First-principles data

* Tl2BiSbSe4 (C2/m, monoclinic), +1% isotropic strain within the (010) plane: DFT-r2SCAN (remark: doubtful: so small a gap may close between the k-points) computed Eg 0.06 eV
* tetragonal perovskite SrSnO3, under 2.5 GPa: PET-OMat-S (machine-learned potential) volume 13.5 Å³/atom; vs experiment: SrSnO3 (Pnma) at ambient pressure: volume 13.13 Å³/atom (diffraction)
* TiCo6Ge6 (titanium cobalt germanide) (P6/mmm, hexagonal): DFT-PBE volume 13.1 Å³/atom
* VMnNi6 (Pmm2): DFT-PBEsol volume 10.7 Å³/atom
* YInN2 (P4/mmm): PET-OMat-S (machine-learned potential) (remark: without LO-TO splitting) top zone-centre optical mode 454 1/cm
* V2CSi (R-3m, rhombohedral), +1.5% isotropic strain within the (0001) plane: SevenNet-l3i5 (machine-learned potential) E_strain 3.302 meV/atom, average of the two in-plane principal stresses (tension taken as positive) 3.058 GPa
* HfS2 (hafnium sulfide) (Pa-3, cubic): DFT (LDA) G_VRH 40.93 GPa, modulus of elasticity (Hill average) 110.8 GPa, ΔE vs. 1T structure 264.3 meV/atom, Poisson's ratio (Hill) 0.354, aggregate compressional wave velocity VP 5.129 km s⁻¹
* LaLuFe2O6 (R32): DFT-PBEsol magnetization M 0.58 Bohr magnetons per atom
* Ir-Ag-Cu-In compound IrAgCuIn (Pmmm, orthorhombic), -1.5% isotropic strain within the (001) plane: DFT-PBEsol (remark: doubtful) average of the two in-plane principal stresses (tension taken as positive) -4.144 GPa
* fcc Fe (Fm-3m): SevenNet-0 (machine-learned potential) (remark: not the ground state) volume 10.7 Å³/atom; vs experiment: volume 11.58 Å³/atom (diffraction)
* Mn-Ru-Pt-Pd compound MnRu3Pt2Pd2 (Pmmm, orthorhombic), keeping the MnFe3Pt2Pd2 lattice: DFT (LDA) density of states within about 0.2 eV of the Fermi energy 1.148 states/eV per atom, spin polarisation near the Fermi level 10.13 %, largest local spin magnetic moment μ_spin 1.331 μ_B
* zinc-blende GaSb (F-43m, cubic): DFT (LDA) (remark: without LO-TO splitting) top zone-centre optical mode 229 1/cm; vs experiment: highest zone-centre phonon 226 cm⁻¹ (by Raman scattering, on a bulk sample)
* Hf4ZnPbC2 (hafnium zinc lead carbide) (P-6m2, hexagonal): MACE-MPA-0 (machine-learned potential) G_VRH 75.94 GPa, modulus of elasticity (Hill average) 190.4 GPa, elastic modulus C11 257.8 GPa, elastic modulus C12 102.3 GPa, elastic modulus C13 68.68 GPa, elastic modulus C33 187.9 GPa
* Hf2Ru2AsP (P-6, hexagonal), -2% isotropic strain within the (0001) plane: SevenNet-0 (machine-learned potential) E_strain 6.420 meV/atom, average of the two in-plane principal stresses (tension taken as positive) -3.334 GPa
* ScVSi2 (scandium vanadium silicide) (Pmma, orthorhombic), under 5 GPa: DFT-PBE lattice parameter a 4.097 Å, lattice parameter b 7.019 Å, cell length c 4.083 Å, volumetric mass density 4.301 g/cm³, mean NN distance 2.577 Å, min. V–1NN distance 2.526 Å
* Cd3ZnSe4 (Cm): DFT-PBEsol min. Cd–1NN distance 2.602 Å, longest Cd bond length in the first coordination shell 2.658 Å
* quartz (SiO2) (P3_221, trigonal): DFT-r2SCAN volume 12.7 Å³/atom; vs experiment: volume 12.55 Å³/atom (diffraction)
* CoSb3 (cobalt antimonide) (Im-3, cubic), uniaxial strain ε = +1.5% along [111]: DFT-r2SCAN E_strain 2.268 meV/atom, tension-positive uniaxial stress 2.122 GPa
* KLaTi2O6 (potassium lanthanum titanium oxide) (P4/mmm, tetragonal), +2.4% (001) biaxial strain, out-of-plane dimension fixed: DFT-PBEsol (remark: without LO-TO splitting) top zone-centre optical mode 717 1/cm
* MoSSe, freestanding sheet: WC (remark: doubtful) ionization potential (IP) 6.03 eV
* InScO3 (indium scandium oxide) (P3m1, trigonal): DFT-HSE06 computed Eg 3.63 eV
* AuAg2Sb (P3m1): DFT-PBE formation energy 0.12 eV per atom
* ZrTiNb4N6 (zirconium titanium niobium nitride) (C2, monoclinic), +1.6% (001) biaxial strain, out-of-plane dimension fixed: DFT-r2SCAN density of states within about 0.4 eV of the Fermi energy 0.374 states/eV per atom, E_strain 10.83 meV/atom, average of the two in-plane principal stresses (tension taken as positive) 10.01 GPa
* TiMo (Cmmm), -1.6% uniaxial strain along [010]: EAM (force field) (remark: doubtful: it relaxed to a cell whose proportions differ from the given one's by over 8%) E_strain 2.948 meV/atom, tension-positive uniaxial stress -3.559 GPa